r2SCAN predicts that intermetallic Zr2Co2In (space group P4/mbm) has a theoretical bandgap of 0.00 eV.
r2SCAN gives the (100) surface of Sc4GeTe3 (space group Pm-3m) a surface energy γ of 0.42 J m⁻².
r²SCANh predicts that chalcopyrite-type CuPN2 has an εs of 9.7.
r²SCAN+rVV10 gives the (103) facet of AgHg2BSe4 (space group I-4) a surface energy γ of 0.38 J m⁻².
Boltzmann equation in r²SCAN gives ZnAl2GeN4 (space group I-42m) an off-diagonal share of the lattice thermal conductivity at 300 K from r2SCAN Boltzmann transport of 0.00 %, a r2SCAN Boltzmann-transport lattice thermal conductivity anisotropy (highest/lowest direction) at 300 K of 1.11, a smallest principal value of the lattice thermal conductivity tensor at 300 K calculated with the r²SCAN functional of 74.0 W m-1 K-1, an average relative linewidth ⟨Γ/ω⟩ at 300 K from the r2SCAN phonon Boltzmann equation of 0.40 % and a κl,avg (300 K, phonon BTE, r2SCAN) of 79.11 W m-1 K-1.
r2SCAN predicts that RbSeO2F (space group Pnma) has a theoretical bandgap of 3.39 eV.
r²SCAN+rVV10 gives the (0001) surface of Sr2Bi2Te5 (space group P-3m1) an ionization energy of 5.98 eV.
r²SCAN0 gives yttrium platinum fluoride (YPtF7) (space group P21/c) an εs of 5.7.
r2SCAN predicts that BaGa2GeS6 (space group P1) has a magnetic moment per atom of 0.00 Bohr magnetons per atom.
As measured, RuIn3 (P42/mnm) has a thermal conductivity of 5.5 W/(m K) (300 K, less the electrons' part, lattice part). Boltzmann equation in r²SCAN predicts that intermetallic RuIn3 (space group P42/mnm) has an off-diagonal share of the lattice thermal conductivity at 300 K from r2SCAN Boltzmann transport of 5.38 %, a r2SCAN Boltzmann-transport lattice thermal conductivity anisotropy (highest/lowest direction) at 300 K of 1.20, a lattice contribution to the thermal conductivity along the least conducting axis at 300 K, calculated by solving the BTE with the r²SCAN functional of 3.33 W m-1 K-1, an average relative linewidth ⟨Γ/ω⟩ at 300 K from the r2SCAN phonon Boltzmann equation of 1.19 % and a Tr(κL)/3 (r2SCAN, T = 300 K) of 3.77 W m-1 K-1.
an optimally tuned hybrid (PBE-based) gives strontium hafnium oxide (Sr4HfO6) (space group R-3c) a tuned short-range exact-exchange admixture of 26.5 % and a spatial spread of the Wannier orbital on which the hybrid functional is tuned of 1.33 Å².
r2SCAN predicts that CuGa2AsS2 (space group I-4m2) has a κ_lat along the a axis at 300 K from the phonon Boltzmann equation in r2SCAN of 11.47 W m-1 K-1, a r2SCAN lattice thermal conductivity κL in the b direction at 300 K from the phonon Boltzmann equation of 11.47 W m-1 K-1, a phonon thermal conductivity along the c axis at 300 K from r2SCAN Boltzmann transport calculations of 7.45 W m-1 K-1, a r2SCAN BTE mean free path Λ50 at 50% thermal conductivity accumulation at 300 K of 147.9 nm, a Tr(κL)/3 of the isotopically pure material at 300 K (BTE, r2SCAN functional) of 10.20 W m-1 K-1 and a 4-phonon to total scattering rate ratio for heat-carrying modes (phonon BTE, r2SCAN, 300 K) of 12.6 %.
HSE06, with r²SCAN's spin-orbit correction predicts that aluminum molybdenum oxide (Al2MoO6) (space group P42/mnm) has a theoretical photodiode band gap of 2.21 eV.
r2SCAN predicts that the (100) surface of La2NiRhO6 (space group P21/c) has a surface energy γ of 1.42 J m⁻².
r2SCAN predicts that the (001) facet of barium gallium oxide (BaGa4O7) (space group C2/c) has a surface energy γ of 1.04 J m⁻².
r2SCAN predicts that nickel zinc carbide (Ni6Zn2C) (space group Fm-3m) has a hyperbolic bandwidth of 0.00 eV, a chroma C* of 8, a lightness L* of 77, a CIELAB a* of -1, a colour coordinate b* of 8 and a minimum plasma energy over polarizations of 2.23 eV.
r2SCAN gives the (001) surface of Pr2BiN (space group P4/nmm) an E_vac − EF of 3.74 eV.
r²SCAN, for the best-conducting or the mean polarisation predicts that lutetium iron carbide (LuFeC2) (space group Amm2) (remark: above a zero of ε1 at 1.13 eV that is too damped to count) has a ħω_p of the lowest plasmon (most conductive polarisation or polarisation average) of 17.97 eV.
Experiment gives Bi2Te3 (rhombohedral tetradymite, R-3m) a band gap of 0.17 eV. r²SCAN+rVV10 gives bismuth telluride (Bi2Te3) (space group Pnma) a theoretical bandgap of 0.71 eV.
r2SCAN gives the (001) facet of thulium cobalt germanide (TmCoGe2) (space group Cmcm) (no spin) a surface energy γ of 1.20 J m⁻².
r2SCAN predicts that SrTe3O8 (space group P42/m) has a bulk modulus K of 97 GPa.
r2SCAN predicts that intermetallic PdPt4 (space group Immm) (remark: the magnetic order is undecided) has a magnetic moment per atom of 0.27 Bohr magnetons per atom.
HSE06 predicts that Ag2MgGeS4 (space group I-4) has a theoretical minimum direct band gap of 2.43 eV.
r2SCAN gives thorium cobalt carbide (ThCoC2) (space group Amm2) a ΔEf of -0.33 eV atom⁻¹.
r2SCAN gives Ag2Au3Ga (space group C2/c) a theoretical bandgap of 0.00 eV.
Boltzmann equation in the hybrid HSE06 gives MgSn(BO3)2 (space group R-3) a proportion of lattice thermal conductivity due to interband phonon tunnelling at 300 K (Boltzmann transport, HSE06) of 1.80 %, a κph anisotropy ratio (max/min, 300 K, HSE06-BTE) of 1.49, a smallest eigenvalue of κ_lat (HSE06, phonon BTE, T = 300 K) of 10.73 W m-1 K-1, an average fractional linewidth Γ/ω at T = 300 K from the HSE06 phonon BTE of 0.86 %, an orientationally averaged κph at T = 300 K from the BTE with HSE06 force constants of 14.21 W m-1 K-1 and an average lattice thermal conductivity at 300 K for a grain size of 20 nm (HSE06) of 5.01 W m-1 K-1.
r²SCAN+U gives kusachiite (copper bismuth oxide) a bulk modulus K of 61 GPa.
HSE06 predicts that Zn2AuBO4 (space group I-42m) has a theoretical bandgap of 0.74 eV.
r²SCAN+rVV10, with independent particles gives scandium bismuth oxide (Sc2BiO) (space group P4/nmm) an Im(ñ) of the film at 193 nm of 1.93, a n (film, λ = 193 nm) of 1.40 and a film thickness required to reach an optical density of 3 at 193 nm of 57 nm.
r2SCAN gives CrGeO4 (space group Cmmm) a ΔEf of -1.97 eV atom⁻¹.
r2SCAN predicts that Zr11VO24 (space group P1) has a modulus of rigidity (G) of 87 GPa and a tensile modulus of 229 GPa.
PBE0 gives scandium aluminum oxide (Sc3Al5O12) (space group Ia-3d) a mean atomic volume of 9.9 Å3/atom.